Computed values

At the PBE+D3(BJ) level, cubic KNaO [F-43m] (at 5 GPa) shows an atomic volume of 16.3 Å³ per atom.

At the EAM (force field) level, θ-Al2Cu [I4/mcm] shows an atomic volume of 15.8 Å³ per atom. Experimentally, it has a volume of 14.96 Å³/atom (diffraction).

At the DFT (r2SCAN) level, monoclinic Hg5PbS3Se3 [Cm] shows an atomic volume of 29.0 Å³ per atom.

At the DFT (LDA) level, orthorhombic BaO6Pb2Sr [Cmmm] shows an atomic volume of 15.1 Å³ per atom.

At the DFT (PBEsol) level, MgCu2-type Zn2Zr (-3% uniaxial strain along [001]) shows an atomic volume of 15.8 Å³ per atom. As measured, unstrained Zn2Zr (Fd-3m) has a volume of 16.86 Å³/atom (diffraction).

At the DFT (PBE) level, tetragonal Na5NiO2S [P4/mmm] shows an atomic volume of 19.1 Å³ per atom. Measurements on it find a volume of 18.99 Å³/atom (diffraction).

According to PET-OMat-S+D3(BJ) (machine-learned potential), orthorhombic AlB3N4 [Imm2] (at 2 GPa) has an atomic volume of 9.9 Å³ per atom.

According to DFT (PBE), tetragonal HfNiSi2 [P4/mmm] has an atomic volume of 14.4 Å³ per atom.

According to MACE-MPA-0 (machine-learned potential), Cu2ZnGeTe4 [I-4] (-0.8% biaxial strain in the (001) plane) has an atomic volume of 28.2 Å³ per atom.

According to PBE+D3(BJ), trigonal Hf3S3SeTe2 [P31m] (+2% uniaxial strain along [11-20]) has an atomic volume of 24.9 Å³ per atom.

According to DFT (PBE), rhombohedral ordered Ta0.5Nb0.5C [R-3m] has an atomic volume of 11.1 Å³ per atom.

According to PET-OMAD-S (machine-learned potential), orthorhombic C3Ta2V [Immm] has an atomic volume of 10.3 Å³ per atom.

At the DFT (PBE) level, hexagonal MoSi2Ti [P-6m2] shows an atomic volume of 15.0 Å³ per atom.

At the PBEsol+D3(BJ) level, trigonal ClPZn2 [P3m1] (+0.75% biaxial strain in the (0001) plane) shows an atomic volume of 20.8 Å³ per atom.

At the r2SCAN+D3(BJ)-ATM level, RbTaO3 [Amm2] shows an atomic volume of 13.2 Å³ per atom. When RbTaO3 (C2/m) is measured, the volume is 16.53 Å³/atom (diffraction).

At the MACE-MPA-0 (machine-learned potential) level, orthorhombic Hf2PbSe6Sr [Amm2] shows an atomic volume of 27.5 Å³ per atom.

At the rev-vdW-DF2 level, monoclinic Cl4Zr [P2/c] shows an atomic volume of 27.2 Å³ per atom. Experiment gives Cl4Zr (P2/c) a volume of 27.82 Å³/atom (diffraction).

At the MACE-MPA-0 (machine-learned potential) level, orthorhombic PdPtSi2 [Pmn2_1] shows an atomic volume of 15.0 Å³ per atom.

At the PET-OMat-S+D3(BJ) (machine-learned potential) level, monoclinic BaCClNS [P2_1/m] (-1.5% uniaxial strain along [010]) shows an atomic volume of 23.1 Å³ per atom. Experiment gives unstrained BaCClNS (P21/m) a volume of 23.32 Å³/atom (diffraction).

According to PET-OMat-S+D3(BJ) (machine-learned potential), demicheleite-(Br) (BiBrS) (+3% biaxial strain in the (100) plane) has an atomic volume of 27.8 Å³ per atom. Experimentally, unstrained BiBrS (Pnma) has a volume of 26.00 Å³/atom (diffraction).

According to DFT (PBE), tetragonal InMg [P4/mmm] (-2% biaxial strain in the (110) plane) has an atomic volume of 23.0 Å³ per atom. Experiment gives unstrained InMg (P4/mmm) a volume of 23.03 Å³/atom (diffraction).

According to PET-OMAD-S+D3(BJ) (machine-learned potential), rhombohedral InSbSe2Te [R3m] has an atomic volume of 25.5 Å³ per atom.

According to PET-OMat-S (machine-learned potential), alpha-Fe (-1.2% uniaxial strain along [001]) has an atomic volume of 11.3 Å³ per atom. In the lab, unstrained Fe (Im-3m) shows a volume of 11.64 Å³/atom (10 K, diffraction).

At the SevenNet-0 (machine-learned potential) level, wurtzite AlAs [P63mc] (+3% biaxial strain in the (0001) plane) shows an atomic volume of 24.6 Å³ per atom. In the lab, unstrained AlAs (F-43m) shows a volume of 22.67 Å³/atom (diffraction).